When a freestanding sheet of NiCl2 (nickelous chloride) is calculated with PW91+U (remark: without LO-TO splitting), the highest zone-center phonon is 289 cm⁻¹.

When Fe2Ni3 in P-3m1 (-4.5% biaxial strain in the (0001) plane) is calculated with DFT-PBE, the volume is 10.3 Å³ per atom.

We ran optB86b-vdW on AlCu in Pm-3m (at 4 GPa) and found that its density of states within about 0.2 eV of the Fermi level is 0.316 states/eV per atom.

When Cu3Ag3Sn2 in R3m is calculated with DFT-r2SCAN, the calculated band gap is 0.00 eV.

We ran SevenNet-0 (machine-learned potential) on α-quartz germanium(IV) oxide in P3_221 and found that its shear modulus (Hill average) is 25.76 GPa, its Young's modulus (Hill average) is 62.05 GPa, its elastic constant C11 is 55.60 GPa, its elastic constant C12 is 15.99 GPa, its elastic constant C13 is 22.11 GPa and its elastic constant C33 is 95.04 GPa. As measured, it has a C11 of 68.1 GPa (single crystal, Brillouin scattering), a C12 of 22 GPa (single crystal, Brillouin scattering), a C13 of 32 GPa (single crystal, Brillouin scattering) and a C33 of 118.8 GPa (single crystal, Brillouin scattering). As measured, GeO2 (amorphous) has a Young's modulus of 43 GPa. As measured, GeO2 (amorphous, vitreous) has a shear modulus of 18.1 GPa (298 K).

When L12 trinickel silicide is calculated with DFT-PBEsol, the density is 8.142 g/cm³, the mean distance to the nearest neighbour is 2.451 Å, the lattice constant a is 3.466 Å and the mean distance from the Si site to its 12 nearest neighbours is 2.451 Å. Experimentally, it has a density of 7.857 g/cm³ (X-ray) and a = 3.5 Å (L1_2).

We ran DFT-PBEsol on CoPdNi2 in Pmm2 and found that its volume is 11.6 Å³ per atom.

We ran PET-OMat-S (machine-learned potential) on FeCoB2 in Pmn2_1 (+0.75% biaxial strain in the (001) plane) and found that its energy relative to the unstrained cell is 1.284 meV/atom and its mean in-plane stress, positive in tension is 3.454 GPa.

We ran PET-OMAD-S (machine-learned potential) on TiTaC in Imma and found that its volume is 13.4 Å³ per atom.

We ran DFT-PBE on Ta2TiC3 in P-3m1 (-3.6% uniaxial strain along [0001]) and found that its lattice constant a is 3.169 Å, its lattice constant c is 7.387 Å, its density is 11.52 g/cm³, its mean distance to the nearest neighbour is 2.199 Å, its shortest distance from Ti to its first shell of neighbours is 2.188 Å and its longest distance from Ti to its first shell of neighbours is 2.188 Å.

We ran LDA+SOC on B3P2Sb in P3m1 (remark: doubtful: it includes the strain energy of another functional's geometry) and found that its formation energy is -0.01 eV per atom.

When HfZrTi2N4 in Pmm2 is calculated with MACE-MPA-0 (machine-learned potential), the bulk modulus is 252 GPa.